DFT (r2SCAN) gives Cu64B (space group Fm-3m, no. 225) (ISPIN = 1) a ΔH_f of 0.03 eV per atom.

DFT (r2SCAN) predicts that MgRh6Si3Sb (space group P-6m2, no. 187) has a net magnetic moment μ of 0.00 Bohr magnetons per atom.

In the lab, LaRuSi3 (I4mm) shows a band gap of 0 eV (a metal, no gap). DFT (r2SCAN) predicts that LaRuSi3 (space group I4mm, no. 107) has a calculated energy gap of 0.00 eV.

r²SCAN+rVV10 gives interstitial B in Ca3Pd4Bi8 (space group Pbam) a B binding energy (one added atom) of -1.88 eV, a change in cell volume induced by one extra boron atom of 16.6 Å³ and a B-induced change in net cell magnetic moment (one atom added) of 0.00 Bohr magnetons.

DFT (r2SCAN) gives Gd2HfN3 (space group C2/m, no. 12) a net magnetic moment μ of 0.00 Bohr magnetons per atom.

hybrid DFT (HSE06) gives PbSb2Te4 (space group R-3m, no. 166) a ΔH_f of -0.21 eV per atom.

r²SCAN+rVV10 predicts that Ba4Cu(010) (space group Cmce, no. 64) has an E_surf of 0.36 J m-2.

DFT (r2SCAN) gives the (113) surface of Pd5GaAs (space group P4/mmm) an electron work function of 4.85 eV.

DFT (r2SCAN) gives Hf2NbB6 (space group P6/mmm, no. 191) a shear modulus of 232 GPa and a Young's modulus of elasticity of 541 GPa.

hybrid DFT (HSE06) gives clinopyroxene CaMgGe2O6 a HSE06 conduction-band complexity factor of 1, a smallest principal electron effective mass (HSE06) of 0.39 m₀, a HSE06 conduction-band effective mass in the heavy-mass direction of 0.43 m₀, a minimum same-k energy spacing from the lowest conduction band to the next near the conduction band minimum in HSE06 of 2.06 eV, an assured HSE06 conduction-band complexity factor of 1 and an assured electron density-of-states effective mass (HSE06) of 0.40 m₀.

Experimentally, CaWO4 (I41/a) has an electronic permittivity of 3.75 (scheelite, along c). DFT (r2SCAN) gives scheelite-type CaWO4 an ε_∞ (r2SCAN) of 3.60.

DFT (r2SCAN) predicts that CaZn10Al2 (space group Fmmm, no. 69) has a ρ_calc of 6.07 g/cc, a formation energy ΔE_cp relative to the most competing phases of 50 meV/atom, a crystal binding energy relative to isolated atoms of 1.98 eV per atom and a density of states at the Fermi level of 0.22 per eV per atom.